Calculated properties

Q: What does r2SCAN meta-GGA give for the (100) face of GeSiO4 [C2/m] (13.1 Å film)?
A: The E_surf is 1.93 J m⁻².

Task: estimate the DFT-LDA result for Pb2Sn2Se3S [I4/mmm].
Answer: ρ_calc 7.343 g/cm^3, average nearest-neighbour interatomic distance 2.935 Å, lattice parameter a 5.923 Å, lattice parameter c 11.87 Å, average distance d_avg from S to the 6 nearest atoms 2.938 Å and average distance d_avg from Se to the 6 nearest atoms 2.973 Å

Q: What does DFT (PBE) give for Al_Zn (site 1 of 3) in Cd3Zn3S5Te [P3m1] (1 in 9) (remark: doubtful: the moment doesn't fit the electron count, so bands are partly filled on this k-mesh)?
A: The computed occupied-unoccupied gap is 0.000 eV.

Q: What does r2SCAN meta-GGA give for Cs2TeBr5Cl [I4mm]?
A: The hole effective mass (harmonic mean over directions) is 1.393 m_0.

Task: estimate the DFT (PBEsol) result for Sn2Si3Ge5 [Imm2].
Answer: heat of formation 0.05 eV atom⁻¹

Q: What does rVV10 give for vanadium cobalt nickel silicide (VCo2NiSi2) [Pmn21]?
A: The DOS near EF (about ±0.4 eV) is 0.989 states/eV per atom.

Q: What does DFT (PBE) give for the (110) face of intermetallic MnCoPd2 [Pmmm] (6.7 Å film)?
A: The work function is 4.65 eV.

Q: What does DFT (PBE) give for the (11-20) face of intermetallic CoNiCu [P3m1] (6.3 Å film)?
A: The magnetization M is 0.80 Bohr magnetons per atom.

Task: estimate the r2SCAN meta-GGA result for neutral V_N (site 7 of 8) in indium gallium scandium nitride (In4GaSc3N8) [P3m1] (48-atom cell).
Answer: mean radial displacement of the defect's first coordination shell (positive outward) 0.084 Å and max. displacement of host atoms 0.194 Å

Task: estimate the r2SCAN meta-GGA result for neutral Cu_i in niobium vanadium oxide (NbVO5) [Cc] (28-atom cell, from the pure elements).
Answer: formation energy 0.47 eV

Task: estimate the SevenNet-0+D3(BJ) (machine-learned potential) result for a neutral Al vacancy in InAlO3 [R32] (40-atom cell, from the pure elements).
Answer: formation energy 11.35 eV

Q: What does HSEsol give for yttrium scandium indium nitride (Y2ScInN4) [R-3m]?
A: The computed Eg is 1.75 eV.

Task: estimate the DFT (PBEsol) result for the (010) face of Ga3Al2AsSb4 [Cm] (6.4 Å film).
Answer: E_surf 0.62 J m⁻²

Task: estimate the DFT (PBE) result for Ag_Au (next to 4 Au and 8 Pt) in intermetallic Pt5Au3 [I4/mmm] (1 in 12).
Answer: lattice parameter a 5.663 Å, lattice parameter c 8.184 Å, average nearest-neighbor distance at the 12-coordinate dopant site 2.847 Å and per-atom volume change ΔV/V0 -0.110 %

Q: What does PET-OMat-S (machine-learned potential) give for the (010) face of B27 titanium monosilicide (7.3 Å film)?
A: The E_surf is 1.87 J m⁻².

Q: What does WC give for the (110) face of Nb2Cr2CN [P4mm] (8.6 Å film)?
A: The work function is 4.00 eV.

Task: estimate the DFT (PBE) result for the (11-20) surface of Ga2Al2Sb3As [R3m] (4.3 Å film).
Answer: IP 5.08 eV

Q: What does DFT (PBE) give for the (100) face of tungsten molybdenum silicide (WMoSi4) [C2/m] (4.1 Å film)?
A: The E_surf is 2.21 J m⁻².

Task: estimate the optB86b-vdW result for a freestanding sheet of Sb4As3Br3 [C2/m] (2 layers).
Answer: work function 5.03 eV

Task: estimate the DFT (PBEsol) result for the (100) face of titanium tantalum sulfide (TiTaS2) [Imm2] (4.9 Å film).
Answer: computed Eg 0.00 eV

Q: What does DFT (PBE) give for Si substituting for In in InBP2 [R3m] (1 in 7) (remark: doubtful)?
A: The DOS near EF (about ±0.4 eV) is 0.146 states/eV per atom.

Task: estimate the DFT (PBEsol) result for the (010) surface of BiSeI [Pnma] (8.5 Å film).
Answer: CBM depth below vacuum 4.16 eV
In experiments on BiSeI (Pnma), the electron affinity is 4.1 eV (film, UPS ionisation energy minus the measured optical gap).

Q: What does DFT (PBEsol) give for the (001) face of β-diantimony tetroxide (11.8 Å film)?
A: The E_surf is 1.23 J m⁻².

Q: What does PBE+D3(BJ) give for a freestanding sheet of platinum(IV) sulfide [P-3m1] (1 layer)?
A: The cleaving energy is 0.58 J m⁻².